Calculated properties

(010)-oriented alpha-V2O5 surface, film 11.5 angstroms in thickness by DFT-LDA → E_vac − E_CBM 5.83 eV [expt.: V2O5 (Pmmn): electron affinity = 6.46 eV]
ordered W0.5Mo0.5S2, isolated sheet by HSE06 hybrid DFT → E_vac − E_CBM 3.96 eV
(11-20)-oriented wurtzite CdS surface (P63mc), film 10.3 angstroms in thickness by GGA-PBEsol → E_vac − E_CBM 4.33 eV [expt.: CdS (P63mc): electron affinity = 4.5 eV]
MoTe2, isolated sheet by GGA-PBE → E_vac − E_CBM 3.72 eV
BiAsN2F2 (C2/c), isolated sheet, 1-layer by PBE+D3(BJ) → E_vac − E_CBM 3.72 eV
(010)-oriented ordered AlP0.5Sb0.5 surface (Cm), film 8.3 angstroms in thickness by GGA-PBE → E_vac − E_CBM 4.21 eV
(100)-oriented FeAlF5 surface (Immm), film 9.0 angstroms in thickness by GGA-PBEsol → E_vac − E_CBM 4.39 eV
SnSSe (C2/m), sheet, 1 layer by HSE06 hybrid DFT → E_vac − E_CBM 5.13 eV
ZnTe, (10-10) thin film, thickness ~11 Å, Se replacing the outermost Te atoms by DFT-LDA → E_vac − E_CBM 4.48 eV
ordered SnS1.5Se0.5 (Cm), isolated sheet, 2L by DFT-LDA (remark: doubtful) → E_vac − E_CBM 5.27 eV
ordered MoS0.5Se1.5 (C2/m), isolated sheet, 1-layer by r²SCAN+rVV10 (remark: doubtful) → E_vac − E_CBM 4.13 eV
(11-20)-oriented SrAs2O6 surface (P-31m), film 9.8 angstroms in thickness by GGA-PBEsol → E_vac − E_CBM 4.62 eV
(100)-oriented ordered Mg0.2Cd0.2Zn0.6Se surface (Imm2), film 6.1 angstroms in thickness by GGA-PBEsol → E_vac − E_CBM 3.93 eV
Zn2SSe (P63mc), (10-10) surface, 3.4 Å film by HSE06@PBE → E_vac − E_CBM 3.20 eV
In3AlN4 (P3m1), (11-20) surface, 3.4 Å film by GGA-PBEsol → E_vac − E_CBM 4.27 eV
InSe (R3m), isolated sheet, 2L by r²SCAN+rVV10 → E_vac − E_CBM 4.46 eV [expt.: InSe (layered, R3m): electron affinity = 4.45 eV (few layers)]
(0001)-oriented β-Si3N4 surface, film 7.3 angstroms in thickness by GGA-PBEsol → E_vac − E_CBM 3.95 eV [expt.: Si3N4 (amorphous): electron affinity = 2.1 eV]
CdTeMoO6 (P-421m), isolated sheet, 2L by SCAN → E_vac − E_CBM 4.94 eV
CsVAs2Te7 (C2), (100) surface, 5.3 Å film by GGA-PBE → E_vac − E_CBM 4.44 eV
(11-20)-oriented MgGeN2 surface (R3m), film 9.6 angstroms in thickness by r²SCAN+D3(BJ) → E_vac − E_CBM 3.95 eV
Hg5SSe4 (R3m), (11-20) surface, 8.6 Å film by DFT-LDA → E_vac − E_CBM 4.97 eV
(11-20)-oriented In2AlSb3 surface (P3m1), film 6.7 angstroms in thickness by GGA-PBE → E_vac − E_CBM 4.57 eV
(100)-oriented In2GaAs3 surface (I-4m2), film 8.4 angstroms in thickness by GGA-PBEsol → E_vac − E_CBM 4.04 eV
(001)-oriented ZrS2 surface (P21/c), film 6.2 angstroms in thickness by HSE06@PBE → E_vac − E_CBM 4.80 eV